{"compound": "beryllium cadmium zinc selenide BeCd2ZnSe4", "space_group": "#6", "method": "DFT-PBEsol", "calculated smallest direct gap [eV]": 0.924}
{"compound": "In2O3 (diindium trioxide)", "space_group": "#60", "system": "+1.5% biaxial strain in the (001) plane", "method": "PBE0@PBE", "calculated smallest direct gap [eV]": 3.025, "measured": "unstrained In2O3 (cubic, Ia-3): band gap 2.8 eV"}
{"compound": "Zn2SeTe", "space_group": "#156", "method": "LAK", "calculated smallest direct gap [eV]": 1.162, "measured": "ZnSe0.5Te0.5 (alloy, F-43m): band gap 2.3 eV"}
{"compound": "magnesium zinc oxide Mg3ZnO4", "space_group": "#25", "system": "+1.5% biaxial strain in the (010) plane", "method": "HSE06@PBE", "calculated smallest direct gap [eV]": 4.422}
{"compound": "MgZn4O5", "space_group": "P3m1", "system": "P3m1 order with 10% unlike pairs", "method": "HSE06@PBE", "calculated smallest direct gap [eV]": 2.737, "measured": "Zn0.8Mg0.2O (alloy, Fm-3m): smallest direct gap 4.73 eV (film, abstract says band gap)"}
{"compound": "double perovskite caesium silver indium bromide", "space_group": "#225", "system": "at 6 GPa", "method": "PBE0", "calculated smallest direct gap [eV]": 1.799, "measured": "Cs2AgInBr6 (Fm-3m) at ambient pressure: optical gap 2.36 eV (powder, diffuse reflectance)"}
{"compound": "trigonal Te", "space_group": "P3121", "system": "-1% uniaxial strain along [1-100]", "method": "r²SCAN+D4", "calculated smallest direct gap [eV]": 0.401, "measured": "unstrained Te (P3121): band gap 0.32 eV (300 K, direct)"}
{"compound": "BaHF (barium fluorohydride)", "space_group": "#216", "method": "PBE0", "calculated smallest direct gap [eV]": 5.912}
{"compound": "cubic strontium titanium trioxide", "space_group": "#221", "system": "+0.8% biaxial strain in the (001) plane", "method": "GW (G0W0@PBE)", "calculated smallest direct gap [eV]": 3.499, "measured": "unstrained SrTiO3 (cubic perovskite, Pm-3m): smallest direct gap 3.75 eV"}
{"compound": "hafnium zirconium sulfide Hf3Zr2S10", "space_group": "#12", "system": "+2% uniaxial strain along [010], other dimensions held", "method": "PBE+D3(BJ)", "calculated smallest direct gap [eV]": 0.968}
{"compound": "InB5N6", "space_group": "#189", "system": "at 6 GPa", "method": "r²SCAN+D3(BJ)", "calculated smallest direct gap [eV]": 2.323}
{"compound": "barium strontium tin sulfide BaSrSn2S6", "space_group": "#44", "method": "HSE06@PBE", "calculated smallest direct gap [eV]": 0.606}
{"compound": "Ga2SeS", "space_group": "P-6m2", "method": "HSE06@PBE", "calculated smallest direct gap [eV]": 2.000}
{"compound": "defect chalcopyrite zinc selenogallate", "method": "DFT (LDA)", "calculated smallest direct gap [eV]": 1.381, "measured": "band gap 2.2 eV (defect chalcopyrite, 298 K, approximate)"}
{"compound": "GeSiO4", "space_group": "#65", "system": "+2% uniaxial strain along [001]", "method": "mBJ", "calculated smallest direct gap [eV]": 4.424}
{"compound": "InTe", "space_group": "C2/m", "method": "r²SCAN+D3(BJ)", "calculated smallest direct gap [eV]": 0.463, "measured": "InTe (I4/mcm): band gap 0.22 eV (polycrystal, optical absorption)"}
{"compound": "indium aluminum antimonide In2AlSb3", "space_group": "#119", "method": "DFT (LDA)", "calculated smallest direct gap [eV]": 0.302}
{"compound": "GeTiO3", "space_group": "#38", "method": "WC", "calculated smallest direct gap [eV]": 2.295}
{"compound": "K3Sb2Cl9", "space_group": "#150", "method": "optB88-vdW", "calculated smallest direct gap [eV]": 2.666}
{"compound": "GeSi5", "space_group": "P3m1", "method": "rSCAN", "calculated smallest direct gap [eV]": 1.744}
{"compound": "In3Ga2P3As2", "space_group": "#44", "method": "DFT-PBE", "remark": "doubtful: the gap is so narrow that the bands may be crossed or inverted", "calculated smallest direct gap [eV]": 0.137}
{"compound": "CdZn5S4Se2", "space_group": "#156", "system": "+1.6% uniaxial strain along [1-100]", "method": "HSE06@PBE", "calculated smallest direct gap [eV]": 2.213}
{"compound": "tungsten molybdenum telluride WMoTe4", "space_group": "#164", "system": "+2% uniaxial strain along [0001], other dimensions held", "method": "HSE06@PBE", "calculated smallest direct gap [eV]": 1.468}
{"compound": "Al2O3 (aluminum(III) oxide)", "space_group": "#160", "method": "WC", "calculated smallest direct gap [eV]": 4.084, "measured": "Al2O3 (α, R-3c): band gap 8.7 eV (single crystal)"}